| compound | space group | system | experiment | theory | remark | result |
|---|---|---|---|---|---|---|
| α-SnSe | Pnma | - | SnSe (Fm-3m): volume 27.27 Å³/atom (diffraction) | rev-vdW-DF2 | - | volume 27.4 Å³/atom |
| Ga2TeS | - | 2D sheet | - | HSE06@PBE | - | theoretical band gap 2.23 eV |
| Ba2BiTaO6 | C2/m | - | - | PBEsol | - | formation energy -2.61 eV/atom |
| (110) rocksalt AgCl surface | - | slab thickness = 9.6 Å | AgCl (Fm-3m): electron affinity 3 eV | HSE06@PBE | - | electron affinity 4.20 eV |
| 2H-WS2 | P63/mmc | sheet, 1 layer | WS2 (R3m): ionisation energy 5.74 eV (film, 1 layer) | LDA | - | ionization energy 5.95 eV |
| GaVC2 | P63mc | - | - | PBEsol | - | elastic constant C13 116.3 GPa; elastic constant C33 210.8 GPa; elastic constant C44 46.99 GPa; Poisson's ratio (Hill average) 0.351; longitudinal speed of sound in a polycrystal 7.036 km/s; transverse speed of sound in a polycrystal 3.367 km/s |
| (110) B2 CuPd surface | - | slab thickness = 6.4 Å | - | PBE | - | surface energy 1.40 J/m2 |
| monoclinic Nb2YLaO8 | #5 | neutral yttrium self-interstitial, 24-atom cell, chemical potentials of the pure elements | - | PBEsol | - | formation energy 2.13 eV |
| WMoN2 | P3m1 | (11-20) surface, 5.8 Å film | - | PBEsol | - | mean distance to the nearest neighbour 1.955 Å; distance between the film's outermost nuclei 4.651 Å; shortest distance between two atoms 1.916 Å |
| (001) tetragonal Li4NH surface | #88 | slab thickness = 4.9 Å | - | PBE+D4 | - | ionization energy 2.51 eV |
| Mo2Te3S | Cm | sheet, 2 layers | - | LDA | doubtful | ionization energy 4.51 eV |
| hexagonal MoSeTe | #187 | tellurium-site phosphorus, substituted fraction x = 1/8 | - | PBE+D3(BJ) | - | lattice constant a 3.366 Å; lattice constant c 13.07 Å; mean distance from the doped site to its 3 nearest neighbours 2.381 Å; change in volume per atom -2.072 % |
| trigonal PtS2 | #164 | 2D sheet, 1 ML | - | PBE+D3(BJ) | - | electron affinity 4.52 eV |
| (10-11) rhombohedral Pd2Pt3 surface | #166 | slab thickness = 4.8 Å | - | PBE | doubtful: it includes the strain energy of another functional's geometry | surface energy 1.73 J/m2 |
| trigonal WTaSSe3 | #156 | - | - | vdW-DF2 | doubtful | density of states within about 0.4 eV of the Fermi level 0.416 states/eV per atom |
| rhombohedral GeSc2Se2Te2 | #160 | selenium-site bromine (3-fold site), substituted fraction x = 1/8 | - | rVV10 | - | lattice constant a 3.989 Å; lattice constant c 41.50 Å; mean distance from the doped site to its 3 nearest neighbours 2.811 Å; change in volume per atom 0.014 % |